Measurements on GdB6 (Pm-3m) find a = 4.108 Å (cubic, CsCl type). At the vdW-DF3-opt2 level, GdB6 (#221) shows a lattice constant a of 4.098 Å.
As measured, CoCr2O4 (Fd-3m) has a = 8.32 Å (spinel). At the vdW-DF-cx level, spinel CoCr2O4 (#227) shows a lattice constant a of 8.253 Å.
Experimentally, MoSi2 (I4/mmm) has a = 3.206, c = 7.845 Å (C11b). According to HSEsol, alpha-MoSi2 has a lattice constant a of 3.175 Å and a lattice constant c of 7.768 Å.
Experiment gives Nb2CAs (P63/mmc) a = 3.31, c = 11.9 Å (MAX phase). According to r2SCAN+D3, Nb2CAs MAX phase has a lattice constant a of 3.326 Å and a lattice constant c of 11.841 Å.
Experimentally, DyFeO3 (Pnma) has a = 5.596, b = 7.629, c = 5.301 Å (293 K, diffraction, on the paper's own axes). According to B3LYP, DyFeO3 orthoferrite has a lattice constant a of 5.633 Å, a lattice constant b of 7.683 Å and a lattice constant c of 5.318 Å.
At the PBEsol level, Fe2MnGa (#225) shows a lattice constant a of 5.615 Å.
Experimentally, Li2In2SiSe6 (Cc) has a = 12.621, b = 7.379, c = 12.58 Å (single crystal, 296 K, single-crystal diffraction, on the paper's own axes). According to PBE, Li2In2SiSe6 (#9) has a lattice constant a of 12.879 Å, a lattice constant b of 7.526 Å, a lattice constant c of 12.812 Å and a cell angle β of 109.84 degrees.
Experimentally, LaIr2 (Fd-3m) has a = 7.694 Å (single crystal, single-crystal X-ray diffraction). At the HSEsol level, LaIr2 (#227) shows a lattice constant a of 7.611 Å.
In experiments on Bi4GeTe7 (P-3m1), a = 4.356, c = 23.928 Å (trigonal, XRD). According to OFR2, Bi4GeTe7 (#164) has a lattice constant a of 4.340 Å and a lattice constant c of 24.232 Å.
In experiments on CaWO4 (I41/a), a = 5.24, c = 11.35 Å (scheelite, powder, XRD). At the HSEsol level, tetragonal CaWO4 shows a lattice constant a of 5.204 Å and a lattice constant c of 11.204 Å.
According to PBE0, Ag2VI3O11 (#61) has a lattice constant a of 7.129 Å, a lattice constant b of 35.431 Å and a lattice constant c of 8.047 Å.
Experimentally, Ba2GdInSe5 (Cmc21) has a = 4.269, b = 18.79, c = 13.269 Å (153 K, diffraction, on the paper's own axes). At the HSEsol level, Ba2GdInSe5 (#36) shows a lattice constant a of 4.255 Å, a lattice constant b of 18.739 Å and a lattice constant c of 13.233 Å.
In the lab, TlTaS3 (Pnma) shows a = 9.228, b = 3.503, c = 14.209 Å (diffraction, on the paper's own axes). According to vdW-DF2, TlTaS3 (#62) has a lattice constant a of 9.669 Å, a lattice constant b of 3.624 Å and a lattice constant c of 14.995 Å.
When Rb3Sb2Br9 (P-3m1) is measured, a = 7.939, c = 9.718 Å (diffraction). According to LDA, Rb3Sb2Br9 (#164) has a lattice constant a of 7.535 Å and a lattice constant c of 9.415 Å.
In the lab, AuTeI (P21/c) shows a = 7.313, b = 7.624, c = 7.255 Å (crystal structure determination, on the paper's own axes). According to optB86b-vdW, AuTeI (#14) has a lattice constant a of 7.184 Å, a lattice constant b of 7.631 Å, a lattice constant c of 7.403 Å and a cell angle β of 105.51 degrees.
Experiment gives Ti2CS (P63/mmc) a = 3.21, c = 11.22 Å (MAX phase). According to vdW-DF2, Ti2CS MAX phase has a lattice constant a of 3.282 Å and a lattice constant c of 11.465 Å.
Experimentally, Nb3Ge (Pm-3n) has a = 5.166 Å (β-W). According to HSEsol, A15 Nb3Ge has a lattice constant a of 5.093 Å.
In experiments on As2S3 (P21/c), a = 4.263, b = 9.606, c = 12.184 Å (monoclinic alpha (orpiment), 300 K, P21/c setting, synchrotron powder XRD, on the paper's own axes). According to optB86b-vdW, orpiment (As2S3) (#14) has a lattice constant a of 4.135 Å, a lattice constant b of 9.545 Å, a lattice constant c of 12.271 Å and a cell angle β of 109.26 degrees.
Experimentally, Cr2N (P-31m) has a = 4.805, c = 4.479 Å (hexagonal, 298 K). According to r2SCAN+D4, Cr2N (#162) has a lattice constant a of 4.833 Å and a lattice constant c of 4.519 Å.
In the lab, GdPd (Cmcm) shows a = 3.736, b = 10.55, c = 4.548 Å (diffraction, on the paper's own axes). According to vdW-DF3-opt2, GdPd (#63) has a lattice constant a of 3.746 Å, a lattice constant b of 10.641 Å and a lattice constant c of 4.527 Å.
Measurements on CoP3 (Im-3) find a = 7.707 Å. According to rev-vdW-DF2, CoP3 (Im-3) has a lattice constant a of 7.709 Å.
In experiments on YNiSi3 (Cmmm), a = 3.93, b = 21.021, c = 3.96 Å (single crystal, single-crystal X-ray diffraction, on the paper's own axes). At the PBE level, YNiSi3 (#65) shows a lattice constant a of 3.940 Å, a lattice constant b of 21.041 Å and a lattice constant c of 3.964 Å.
In the lab, ZrNi5 (F-43m) shows a = 6.708 Å (powder, X-ray diffraction). At the B3LYP level, AuBe5-type ZrNi5 (F-43m) shows a lattice constant a of 6.758 Å.
Experimentally, LaFeO3 (Pnma) has a = 3.92 Å (perovskite, on the paper's own axes). At the r2SCAN level, orthorhombic LaFeO3 shows a lattice constant a of 5.577 Å, a lattice constant b of 7.851 Å and a lattice constant c of 5.546 Å.